Computed values

| Compound | Space group | Case | Functional | Remark | Result | lab value |
|---|---|---|---|---|---|---|
| CdSnSb2 | R3m | - | PBE+D3 | - | density of states within about 0.4 eV of the Fermi energy 0.235 states/eV per atom | - |
| hafnium titanium gallium arsenide HfTiGa2As2 | C2 | (100) facet, 6.7 Å film | MACE-MPA-0 (machine-learned potential) | - | surface energy 1.07 J m-2 | - |
| Bi2Sb2SeTe5 | P2/m | - | PBE+D3(BJ) | - | lattice parameter along the a axis 7.412 Å; cell length b 4.285 Å; lattice constant c 10.32 Å; volumetric mass density 7.178 g/cc; average distance from each atom to its closest neighbor 3.026 Å; lattice angle β of the conventional cell 103.4 deg | - |
| α-gallium(III) oxide | R-3c | - | rSCAN | - | calculated E_gap 3.39 eV | band gap 5.1 eV (α, corundum) |
| CdCl2 | Pnnm | - | HSE06 hybrid DFT | - | calculated min. direct gap 3.889 eV | CdCl2 (R-3m): band gap 6.4 eV (single crystal, near-normal-incidence reflectance) |
| Re4S3Se2Te3 | Cm | - | PBE+D3(BJ) | - | average volume per atom 19.9 A^3/atom | - |
| Ca6N2BiSb | Fm-3m | - | PET-OMAD-S+D3(BJ) (machine-learned potential) | - | bulk modulus B 65 GPa | - |
| tetragonal BiOI | P4/nmm | sheet, 3 layers | revPBE+D3(BJ) | - | cleavage energy 0.52 J m-2 | - |
| indium gallium nitride In3GaN4 | R3m | (11-20) facet, 5.2 Å film | r2SCAN meta-GGA | - | electron affinity 4.51 eV | - |
| tantalum tungsten molybdenum selenide TaWMo2Se8 | Pmm2 | neutral interstitial Mo (Mo_{i}), 24-atom cell | PBE+D3(BJ) | doubtful | density of states within about 0.4 eV of the Fermi energy 0.479 states/eV per atom | - |
| Ga2PSb | P3m1 | - | PBE+D3 | - | density of states within about 0.4 eV of the Fermi energy 0.076 states/eV per atom | - |
| mercury indium aluminum telluride HgInAlTe4 | I-4 | - | HSE06@PBE | - | calculated widest DOS gap near the Fermi level EF 1.673 eV; calculated HOMO-LUMO energy gap ΔEHL 1.673 eV | - |
| Al4Se3S | P3m1 | substitutional Zn on the Al site (Zn_{Al}) (site 2 of 4), 1 in 16 | PBE+D3 | doubtful: it includes the strain energy of another functional's geometry | substitution energy E_sub 0.97 eV | - |
| hafnium platinum silicide HfPtSi | F-43m | (110) facet, 10.8 Å film | HSE06@PBE | doubtful: the step to a band edge, which was taken from another method's bands, may not hold here | calculated min. direct gap 0.547 eV | - |
| NaCl-type barium selenide | - | (110) facet, 13.9 Å film | GGA-PBE | - | electron affinity 2.19 eV | BaSe (cubic, Fm-3m): electron affinity 0.95 eV (298 K) |
| gallium aluminum nitride Ga2AlN3 | Immm | substitutional Zr on the Ga site (Zr_{Ga}), 1 in 10 | GGA-PBEsol | - | substitution energy E_sub -1.74 eV | - |